Simulation summary

With PBE, we obtain for 1T-SnSe2 (P-3m1) a lattice constant a of 3.871 Å. In the lab, it shows a = 3.81, c = 6.14 Å (single crystal).

With AM05, we obtain for monoclinic Cs₂CO₃ (P2₁/c) a lattice constant a of 6.192 Å, a lattice constant b of 10.473 Å, a lattice constant c of 8.199 Å and a cell angle β of 93.61 degrees.

With rev-vdW-DF2, we obtain for orthorhombic TmAu₃ (Pmmn) a lattice constant a of 4.970 Å, a lattice constant b of 6.062 Å and a lattice constant c of 5.090 Å. Measurements on it find a = 5.068, b = 6.03, c = 4.93 Å (diffraction, on the paper's own axes).

With HSEsol, we obtain for orthorhombic BaTm₂ZnO₅ (Pnma) a lattice constant a of 12.053 Å, a lattice constant b of 5.584 Å and a lattice constant c of 6.908 Å. As measured, it has a = 12.255, b = 5.678, c = 7.019 Å (diffraction, on the paper's own axes).

Calculations on rhombohedral NaInSe₂ (R-3m) with HSE06 yield a lattice constant a of 3.995 Å and a lattice constant c of 20.949 Å. Experiment gives NaInSe2 (R-3m) a = 3.972, c = 20.89 Å (CsCl2I type).

With r2SCAN, we obtain for CdI2-type GeI₂ (P-3m1) a lattice constant a of 4.267 Å and a lattice constant c of 7.169 Å. As measured, GeI2 (P-3m1) has a = 4.245 Å (CdI2 type).

With rev-vdW-DF2, we obtain for MgS (F-43m) a lattice constant a of 5.674 Å. Experiment gives MgS (F-43m) a = 5.62 Å (zincblende).

Calculations on orthorhombic Ba₂BiInS₅ (Cmc2₁) with HSE06+D3 yield a lattice constant a of 4.119 Å, a lattice constant b of 18.064 Å and a lattice constant c of 12.610 Å. Measurements on it find a = 4.253, b = 18.252, c = 12.685 Å (293 K, diffraction, on the paper's own axes).

Calculations on Mn3Al2Si3O12 (Ia-3d) with PBEsol yield a lattice constant a of 11.602 Å. As measured, it has a = 11.62 Å (291.9 K, X-ray powder diffraction at 18.7 °C).

Calculations on cubic perovskite KNiF₃ with B3LYP yield a lattice constant a of 4.057 Å. In the lab, it shows a = 4.012 Å (perovskite, cubic or pseudocubic cell).

With PBEsol, we obtain for monoclinic Ti₃O₅(OH)₂ (C2/m) a lattice constant a of 15.955 Å, a lattice constant b of 3.736 Å, a lattice constant c of 9.377 Å and a cell angle β of 99.57 degrees.

With LAK, we obtain for orthorhombic SiSe₂ a lattice constant a of 6.058 Å, a lattice constant b of 10.068 Å and a lattice constant c of 5.907 Å. In experiments on it, a = 5.76, b = 6.03, c = 9.76 Å (diffraction, on the paper's own axes).

Calculations on orthorhombic Ba₂SmInSe₅ (Cmc2₁) with HSE06 yield a lattice constant a of 4.309 Å, a lattice constant b of 19.131 Å and a lattice constant c of 13.442 Å. Experiment gives it a = 4.287, b = 18.805, c = 13.25 Å (153 K, diffraction, on the paper's own axes).

With PBEsol, we obtain for Nd2Zr2O7 (Fd-3m) a lattice constant a of 10.645 Å. In experiments on it, a = 10.66 Å (pyrochlore, single crystal, 6 K, neutron diffraction).

Calculations on cubic Mg₃Al₂Si₃O₁₂ (Ia-3d) with r2SCAN+D3 yield a lattice constant a of 11.409 Å. Experimentally, Mg3Al2Si3O12 (Ia-3d) has a = 11.459 Å (pyrope, synthetic end member).

Calculations on tetragonal Gd₂CuO₄ (I4/mmm) with r2SCAN+D4 yield a lattice constant a of 3.872 Å and a lattice constant c of 11.818 Å. In the lab, it shows a = 3.892, c = 11.878 Å (295 K, X-ray diffraction).

With vdW-DF2, we obtain for monoclinic LiV₃O₈ (P2₁/m) a lattice constant a of 6.801 Å, a lattice constant b of 3.607 Å, a lattice constant c of 12.072 Å and a cell angle β of 104.42 degrees.

Calculations on monoclinic GaCl₃ (C2/m) with r2SCAN+D3 yield a lattice constant a of 11.990 Å, a lattice constant b of 6.799 Å, a lattice constant c of 7.004 Å and a cell angle β of 125.79 degrees.

With revPBE+D3, we obtain for gray As a lattice constant a of 3.759 Å and a lattice constant c of 9.850 Å. In experiments on As (R-3m), a = 3.76, c = 10.548 Å (trigonal).

With B3LYP, we obtain for rock-salt RbH a lattice constant a of 6.086 Å. Measurements on RbH (Fm-3m) find a = 6.05 Å (powder, 300 K).

With rev-vdW-DF2, we obtain for cubic elpasolite Cs₂KMnF₆ a lattice constant a of 9.044 Å. Measurements on it find a = 9.067 Å (single crystal, single-crystal X-ray diffraction).

With optB86b-vdW, we obtain for orthorhombic SbF₃ (Ama2) a lattice constant a of 7.188 Å, a lattice constant b of 7.364 Å and a lattice constant c of 4.831 Å. In experiments on it, a = 7.26, b = 7.46, c = 4.95 Å (single crystal, single-crystal diffraction, on the paper's own axes).

Calculations on monoclinic CuCd(SeO₃)₂ (P2₁/c) with PBE yield a lattice constant a of 7.372 Å, a lattice constant b of 11.857 Å, a lattice constant c of 7.428 Å and a cell angle β of 95.86 degrees.

With r2SCAN, we obtain for hexagonal Zn₂Mo₃O₈ (P6₃mc) a lattice constant a of 5.762 Å and a lattice constant c of 9.928 Å. In experiments on Zn2Mo3O8 (P63mc), a = 5.775, c = 9.915 Å (hexagonal).

Calculations on tetragonal CeB₄ (P4/mbm) with LAK yield a lattice constant a of 7.235 Å and a lattice constant c of 4.117 Å. Experimentally, CeB4 (P4/mbm) has a = 7.202, c = 4.093 Å (tetragonal).

Calculations on hexagonal Cs₃As (P6₃cm) with r2SCAN+D3 yield a lattice constant a of 10.717 Å and a lattice constant c of 11.143 Å. Experimentally, it has a = 10.783, c = 11.147 Å (single crystal, 293 K, single-crystal X-ray diffraction).

With optB88-vdW, we obtain for K4Ge(P2S6)2 (C2/c) a lattice constant a of 11.990 Å, a lattice constant b of 7.765 Å, a lattice constant c of 23.340 Å and a cell angle β of 99.55 degrees.

With B3LYP, we obtain for chalcopyrite CdGeAs₂ a lattice constant a of 6.076 Å and a lattice constant c of 11.541 Å. When it is measured, a = 5.943, c = 11.217 Å (tetragonal).

Calculations on monoclinic KClO₃ with LDA yield a lattice constant a of 4.481 Å, a lattice constant b of 5.433 Å, a lattice constant c of 6.617 Å and a cell angle β of 107.17 degrees. Measurements on it find a = 4.657, b = 5.591, c = 7.099 Å (single crystal, single-crystal X-ray diffraction, on the paper's own axes).

With OFR2, we obtain for Fe2P-type Pt₂Ge (P-62m) a lattice constant a of 6.731 Å and a lattice constant c of 3.510 Å. In the lab, it shows a = 6.67, c = 3.52 Å (C22).

With revTPSS, we obtain for Heusler Co₂MnGe a lattice constant a of 5.655 Å. When it is measured, a = 5.74 Å (L2_1 Heusler).

With PBE, we obtain for cubic RbBH₄ (F-43m) a lattice constant a of 7.035 Å.